DFT results

- Ti2AlN (space group No. 194): RPBE on r2SCAN geometries energy of formation -1.07 eV per atom
- titanium mononitride (space group No. 225): RPBE on rescaled r2SCAN geometries energy of formation -1.51 eV per atom [experiment: formation enthalpy -336 kJ/mol (NaCl type, 298 K)]
- orthorhombic platinum hexafluoride (space group No. 62): r2SCAN+rVV10//rev-vdW-DF2 (remark: not checked against measurements; open d shells are described poorly without a U) energy of formation -1.25 eV per atom
- NbF5 (space group C2/m): r2SCAN+rVV10//rev-vdW-DF2 (remark: not checked against measurements; has imaginary modes) energy of formation -3.36 eV per atom [experiment: formation enthalpy -1814 kJ/mol (at 298 K, by fluorine combustion calorimetry)]